hybrid DFT (HSE06) run on Cd₃Hg₂Se₅ (space group R3m) finished: ΔH_f = -0.59 eV/atom
PBEsol+DMFT run on Y₂RuNiZn (space group Imm2), +1% biaxial strain in the (001) plane finished: largest lasting magnetic moment of any d shell in the paramagnetic regime = 0.090 μ_B, max. instantaneous d moment = 1.448 μ_B, mass enhancement factor = 1.137
DFT (PBEsol) run on Rb₂PdF₃Br (space group Amm2) finished: lowest zone-centre optic mode frequency (negative when imaginary) = 48.81 cm-1, average ε_∞ = 2.805, n_∞ (orientational average) = 1.675
PET-MAD-S 1.6 (machine-learned potential) run on InAlN2 (space group P3m1) finished: average volume per atom = 12.9 Å3/atom
DFT (r2SCAN) run on MgYAu₂Hg₂ (space group P3̄m1) finished: ΔH_f = -0.50 eV/atom
DFT (PBEsol) run on mercuric fluoride (HgF₂) (space group Pnma), +3% uniaxial strain along [100] (remark: without LO-TO splitting) finished: highest Γ-point phonon frequency = 372 cm-1
WC run on MgHgZn₂Se₄ (space group P4̄m2), -3% biaxial strain in the (001) plane (remark: without LO-TO splitting) finished: highest Γ-point phonon frequency = 349 cm-1
DFT (PBEsol) run on CsK₃Au₂Sb₂ (space group Pm), on the lattice of CsK3Au2As2 (remark: without LO-TO splitting) finished: highest Γ-point phonon frequency = 198 cm-1
PBEsol+DMFT run on Rh2PtNiAl4 (space group R-3m), +3% shear strain between [1-100] and [0001] finished: largest lasting magnetic moment of any d shell in the paramagnetic regime = 0.118 μ_B, max. instantaneous d moment = 1.100 μ_B, mass enhancement factor = 1.157
DFT (PBEsol) run on Ta₃RuCd₂ (space group P4/mmm) (remark: without LO-TO splitting) finished: highest Γ-point phonon frequency = 171 cm-1
hybrid DFT (HSE06) run on weberite-type La3TaO7 (space group Cmcm), -1% uniaxial strain along [010] finished: computed direct gap E_g,dir = 5.081 eV [experiment: unstrained La3TaO7 (orthorhombic weberite, Cmcm): band gap = 4.6 eV]
DFT (PBEsol) run on indium oxide (In₂O₃) (space group Pnma) finished: ΔH_f = -1.44 eV/atom [experiment: In2O3 (Ia-3): formation enthalpy = -925.8 kJ/mol, or -1.919 eV/atom (298 K, Kubaschewski thermochemical tables)]
hybrid DFT (HSE06) run on TaVMoP₃ (space group Cm) (remark: doubtful: it includes the strain energy of another functional's geometry) finished: ΔH_f = -0.89 eV/atom
vdW-DF3-opt2 run on Ti₃Mo₂ (space group R3̄m) finished: computed band gap E_g = 0.00 eV
DFT (PBEsol) run on TiGeTe (space group P4/nmm) finished: average volume per atom = 18.8 Å3/atom
DFT (r2SCAN) run on Ge₅SSeTe₃ (space group Cm), -2% biaxial strain in the (001) plane finished: strain energy = 3.577 meV/atom, mean in-plane normal stress in the tension-positive convention = -1.129 GPa
DFT (PBEsol) run on otavite (cadmium carbonate) (space group R3̄c) finished: elastic stiffness coefficient c33 = 101.7 GPa, elastic stiffness coefficient c44 = 34.95 GPa, ν_H = 0.347, longitudinal sound velocity v_l (polycrystalline) = 5.490 km s⁻¹, polycrystalline transverse sound velocity = 2.658 km s⁻¹, Θ_D (elastic) = 394.1 K
hybrid DFT (HSE06) run on LiCd₂InTe₄ (space group I4̄2m) finished: ΔH_f = -0.69 eV/atom
DFT (PBEsol) run on Sc5Co4Pd (space group P4/mmm) finished: average volume per atom = 15.1 Å3/atom
DFT (PBEsol) run on CdSnZn₂Te₄ (space group I4̄), +0.75% uniaxial strain along [001] finished: computed band gap E_g = 0.31 eV
DFT (PBEsol) run on Ga₃AlPAs₃ (space group Pmm2), +1.5% uniaxial strain along [010] finished: strain energy = 1.750 meV/atom, applied uniaxial stress (σ > 0 for tension) = 1.682 GPa
HSEsol+SOC run on Nb4PdIn (space group P2/m) finished: computed band gap E_g = 0.00 eV
hybrid DFT (HSE06) run on Ba₂ScO₃F (space group P4/nmm), -2.4% uniaxial strain along [001] finished: lowest zone-centre optic mode frequency (negative when imaginary) = 46.01 cm-1
hybrid DFT (HSE06) run on MoNi₆Zn (space group P4/mmm) finished: elastic stiffness coefficient c44 = 135.3 GPa, ν_H = 0.288, longitudinal sound velocity v_l (polycrystalline) = 6.077 km s⁻¹, polycrystalline transverse sound velocity = 3.313 km s⁻¹, Θ_D (elastic) = 491.1 K